wurtzite aluminium nitride (P6₃mc, no. 186), (112̄0) face, 6.3 Å film | PBE0@PBE | E_vac − E_VBM: 7.14 eV; vs measured: AlN (P63mc): ionisation energy = 9.5 eV (air-exposed epitaxial film, unchanged after sputter and anneal, synchrotron ARUPS)
BN (F-43m), (110) surface, 7.7 Å film | PBE0@PBE | E_vac − E_VBM: 7.86 eV
2H ε-gallium monoselenide, two-dimensional structure, 2 layers | PBE+D3(BJ) | E_vac − E_VBM: 5.44 eV; vs measured: GaSe (P-6m2): ionisation energy = 5.4 eV (ultraviolet photoemission in ultrahigh vacuum)
TiVO₄ (I4̄m2, no. 119), (100) face, 5.7 Å film | r2SCAN (remark: doubtful) | E_vac − E_VBM: 5.05 eV
LaSH (P4/nmm, no. 129), (100) face, 8.1 Å film | r²SCAN+SOC | E_vac − E_VBM: 4.34 eV
potassium aluminium tetrafluoride (I4̄m2, no. 119), (100) face, 7.3 Å film | PW91 | E_vac − E_VBM: 9.02 eV
In2Ga2P3As (R3m), (11-20) surface, 8.2 Å film | HSE06 | E_vac − E_VBM: 5.61 eV
ordered MgS₀.₅Se₀.₅ (R3m, no. 160), (112̄0) face, 6.1 Å film | LDA | E_vac − E_VBM: 6.16 eV